Calculated properties

4H-silicon was studied in r2SCAN meta-GGA, where its K_0 equals 98 GPa. In the lab, Si (diamond, Fd-3m) shows a bulk modulus of 99 GPa.
VNbO4 (I-4m2) (ε_biax = +1% in the (001) plane) was studied in MACE-MPA-0 (machine-learned potential), where its strain energy E_s equals 2.184 meV atom⁻¹ and its half-trace of the in-plane stress tensor (compression negative) equals 2.730 GPa.
Within LDA (VWN), a freestanding sheet of MgSnBr6 is found to have a calculated E_g^dir of 1.962 eV.
HfWO5 (Pmma) (at 10 GPa) was studied in DFT (PBEsol) (remark: without LO-TO splitting), where its ω_max(Γ) equals 1023 cm⁻¹.
VAlO3 (R32) was studied in r2SCAN meta-GGA, where its density of states N(E) averaged over approximately E_F ± 0.2 eV equals 0.518 states/eV per atom, its spin polarization near the Fermi level equals 100 % and its maximum spin magnetic moment on a single atom equals 1.871 μ_B.
Li2CaSiO4 (lithium calcium silicate) (P-3m1) was studied in PBE+D3(BJ), where its density of states N(E) averaged over approximately E_F ± 0.2 eV equals 0.109 states/eV per atom.
Within PET-MAD-S 1.6 (machine-learned potential), CsRbPb2Sn2O7 (P3) is found to have a V/N of 22.1 Å3/atom.
cubic perovskite AlBiO3 was studied in HSE06 hybrid DFT, where its calculated band gap equals 2.83 eV.
Within HSE06@PBE, Al5InN6 (P4/mmm) is found to have a calculated E_g^dir of 4.859 eV.
beta-mercury sulfide (at the lattice parameters of CdS) was studied in r2SCAN meta-GGA (remark: without LO-TO splitting), where its ω_max(Γ) equals 177 cm⁻¹. In the lab, HgS (F-43m) shows a highest zone-centre phonon of 177 cm⁻¹ (film, optical spectra).
Li4TiO4 (lithium orthotitanate) (Cmcm) (shear strain of +4.5% between the [001] and [010] directions) was studied in DFT (PBEsol) (remark: doubtful), where its hole effective mass (harmonic mean over directions) equals 2.304 m_e.
TbH2 (terbium dihydride) (Fm-3m) (ε_biax = -1.5% in the (111) plane) was studied in CHGNet 0.3.0 (machine-learned potential) (remark: not the ground state), where its V/N equals 11.8 Å3/atom. Experiment gives unstrained TbH2 (Fm-3m) a volume of 12.03 Å³/atom (diffraction).
TaLuS2 (P-6m2) was studied in DFT (PBE), where its crystal density equals 8.261 g/cm³, its average distance from each atom to its closest neighbor equals 2.544 Å, its a-axis length equals 3.394 Å, its unit-cell parameter c equals 8.464 Å and its average Lu-site bond length (2 nearest neighbors) equals 2.683 Å.
RuCoPd2Si8 (P4mm) (+1.5% biaxial strain in the (001) plane) was studied in DFT (PBEsol), where its V/N equals 14.7 Å3/atom.
Sb2Te3 (antimony telluride) (R-3m) (ε_biax = -1.5% in the (0001) plane) was studied in PBE+D3(BJ), where its lowest zone-centre optic mode frequency (negative when imaginary) equals 52.01 cm⁻¹.
antiperovskite Cr3PtN (ε_biax = +3.6% in the (111) plane, all other strains zero) was studied in DFT (PBEsol), where its magnetic moment per atom equals 0.38 μB per atom.